Computed values

IrSb3 (Im-3); BEEF-vdW; formation energy per atom -0.3 eV/atom; vs lab value: formation enthalpy = -182 kJ/mol, or -0.4716 eV/atom (powder, high-temperature direct synthesis calorimetry)
Eu2O2(SO4) (C2/c); BLYP; formation energy per atom -2.3 eV/atom
InGdBa2Se5 (Cmc2_1); PBEsol; formation energy per atom -1.7 eV/atom
orthorhombic Zn2BaAs2; PBE+D3; formation energy per atom -0.7 eV/atom
seligmannite (CuPbAsS3); revPBE; formation energy per atom -0.3 eV/atom
CrF3 (R-3c); r²SCAN+U; formation energy per atom -3.0 eV/atom; vs lab value: formation enthalpy = -1159 kJ/mol (hexagonal, 298 K)
ZnNa2Ge2Se6 (I4/mcm); r²SCAN0; formation energy per atom -0.8 eV/atom
akimotoite (MgSiO3) (R-3); revTPSS; formation energy per atom -2.8 eV/atom; vs lab value: formation enthalpy = -1486.6 kJ/mol, or -3.0815 eV/atom (ilmenite, 298 K)
TlAsSe2 (P21/c); revPBE (remark: it relaxed far from the starting structure); formation energy per atom -0.2 eV/atom
FeCaSi2O6 (C2/c); rev-vdW-DF2; formation energy per atom -2.6 eV/atom; vs lab value: formation enthalpy = -2839 kJ/mol (clinohedenbergite, 298 K, assessed, adjusted to phase-equilibrium data)
Sm2Mn3Sb4S12 (C2/m); PBE; formation energy per atom -0.8 eV/atom
CuFeS2 (I-42d); vdW-DF-cx; formation energy per atom -0.4 eV/atom; vs lab value: formation enthalpy = -194.9 kJ/mol (chalcopyrite, 298 K)
VTl3S4 (I-43m); r²SCANh; formation energy per atom -0.8 eV/atom
Mo2C (Pbcn); SCAN; formation energy per atom -0.1 eV/atom; vs lab value: formation enthalpy = -52.3 kJ/mol (orthorhombic, 298 K)
rock-salt BaTe; PBE; formation energy per atom -1.8 eV/atom; vs lab value: formation enthalpy = -64.4 kcal/mol (298 K)
Li2Mo2O11Se2 (Pmn2_1); r²SCAN+rVV10; formation energy per atom -1.8 eV/atom
BaTiSi3O9 (P-6c2); HSEsol; formation energy per atom -3.2 eV/atom
YCsTe3O8 (R-3); vdW-DF2; formation energy per atom -1.9 eV/atom
KI (Fm-3m); LAK; formation energy per atom -1.7 eV/atom; vs lab value: formation enthalpy = -327.9 kJ/mol (298 K)
C15 Fe2Lu; LAK; formation energy per atom 0.0 eV/atom
aragonite CaCO3 (Pnma); HSE06+D3; formation energy per atom -2.4 eV/atom; vs lab value: formation enthalpy = -1207 kJ/mol (orthorhombic)
chalcopyrite GaCuSe2; vdW-DF3-opt2; formation energy per atom -0.5 eV/atom; vs lab value: formation enthalpy = -316.6 kJ/mol
inverse spinel TiFe2O4 (Imma); vdW-DF-cx; formation energy per atom -1.9 eV/atom; vs lab value: TiFe2O4 (ulvospinel, Fd-3m): formation enthalpy = -1497.4 kJ/mol (298.15 K)
RbPb2Cl5 (P21/c); r²SCAN; formation energy per atom -1.6 eV/atom
rhombohedral NiS; optB86b-vdW; formation energy per atom -0.4 eV/atom; vs lab value: formation enthalpy = -82 kJ/mol, or -0.425 eV/atom (millerite, 298.15 K)
alpha-CaF2; revPBE; formation energy per atom -3.8 eV/atom; vs lab value: formation enthalpy = -1228 kJ/mol (fluorite, 298.15 K)
SnZrNi2 (Fm-3m); vdW-DF2; formation energy per atom -0.4 eV/atom
MgNb2O6 (Pbcn); HSEsol; formation energy per atom -2.9 eV/atom; vs lab value: formation enthalpy = -2576 kJ/mol (powder, DSC heat of reaction of MgO with Nb2O5)
tetragonal Ru2Ge3; revPBE+D3; formation energy per atom -0.4 eV/atom
NaBrO3 (P2_13); r²SCAN+rVV10; formation energy per atom -0.7 eV/atom; vs lab value: formation enthalpy = -334.1 kJ/mol, or -0.6925 eV/atom (298.15 K, National Bureau of Standards evaluation of thermochemical measurements)
OsSb2 (Pnnm); r²SCAN+D3; formation energy per atom -0.1 eV/atom; vs lab value: formation enthalpy = -22.2 kJ/mol (powder, high-temperature direct synthesis calorimetry)
orthorhombic Cs2SO4; rVV10; formation energy per atom -2.0 eV/atom; vs lab value: formation enthalpy = -1443 kJ/mol (orthorhombic)